Simulation summary

Formula  Space group  System  Theory  Mean atomic volume [Å³ per atom]  measured
La₂Ni₃  Cmce, No. 64  +1% axial strain in the [001] direction  MACE-MPA-0 (machine-learned potential)  19.4  unstrained La2Ni3 (Cmce): volume 19.68 Å³/atom (diffraction)
InAl4As4Sb  R3m  -1% biaxial strain in the (0001) plane  PBEsol  24.8  -
C₂₈H₁₅N₅  P1̄, No. 2  at a pressure of 2 GPa  LDA  8.6  C28H15N5 (P-1) at ambient pressure: volume 10.91 Å³/atom (293 K, diffraction)
HfSiO₄  I4₁/amd, No. 141  -1% axial strain in the [001] direction  HSE06  10.6  unstrained HfSiO4 (I41/amd): volume 10.73 Å³/atom (diffraction)
O  P4₁2₁2, No. 92  -  SCAN+rVV10  16.0  -
Ti₄MoGeSi₂  Cmmm, No. 65  -  r²SCAN  14.9  -
Ba₂MgN₆Ge₆O₆  R3̄, No. 148  -  HSE06  15.3  -
Y2MnZrS6  R3  -0.8% biaxial strain in the (10-10) plane  PET-OMat-S (machine-learned potential)  22.8  -